Calculated properties

| Formula | Space group | observed | Method | Remark | Mean atomic volume [A^3/atom] |
|---|---|---|---|---|---|
| La3PdGa3Ge2 | P-62m | - | PBEsol | - | 22 |
| tetragonal Nb4NiPt | P4mm | - | r2SCAN | - | 16 |
| SbSeCl | P3m1 | - | r2SCAN+D3(BJ) | - | 28 |
| monoclinic WMoSSe3 | Pm | - | HSE06+D3 | - | 20 |
| triclinic Hf2PSeS | P1 | - | rev-vdW-DF2 | - | 21 |
| Ta2Se3 | P21/m | - | r2SCAN | - | 20 |
| CoNi2Ga | P4/mmm | - | SevenNet-l3i5 (machine-learned potential) | - | 11 |
| monoclinic Ag2In5Sn | Cm | - | MACE-MPA-0 (machine-learned potential) | - | 25 |
| K4ThSe4 | P-1 | - | PBEsol | - | 36 |
| orthorhombic RhAsS | Pmn21 | - | r2SCAN | - | 17 |
| AlNbO4 | I41md | - | r2SCAN+D3(BJ) | - | 10 |
| SrLa4Te5 | I4/mmm | - | MACE-MPA-0 (machine-learned potential) | - | 35 |
| monoclinic Sb2Te3Se2 | Cm | - | SevenNet-l3i5+D3(BJ) (machine-learned potential) | doubtful: it relaxed to a cell whose proportions differ from the given one's by over 8% | 32 |
| trigonal NaCu4SeS3 | P3m1 | - | PET-OMat-S (machine-learned potential) | - | 18 |
| La2O3 | R-3c | La2O3 (Ia-3): volume = 18.62 Å³/atom (diffraction) | AM05 | - | 17 |
| TlF | Pbcm | volume = 21.68 Å³/atom (diffraction) | r2SCAN+rVV10 | - | 20 |
| monoclinic Fe4Pt3Pd2 | C2/m | - | r2SCAN | - | 14 |
| tetragonal Y5NiAu4 | P4/mmm | - | PBEsol | - | 22 |
| avogadrite (KBF4) | Pnma | volume = 13.90 Å³/atom (diffraction) | PET-MAD-S 1.6+D3(BJ) (machine-learned potential) | - | 13 |
| orthorhombic BaAgAuF12 | Pmm2 | - | r2SCAN+D3(BJ) | - | 16 |
| tetragonal PdSi | P4/nmm | PdSi (Pnma): volume = 14.65 Å³/atom (diffraction) | TM | - | 14 |
| cubic Hf3VN4 | Pm-3m | - | PBEsol | not the ground state | 11 |
| Co3Si | I4/mcm | - | PBEsol | - | 10 |
| rhombohedral SnGe8C | R3m | - | PET-MAD-S 1.6 (machine-learned potential) | - | 22 |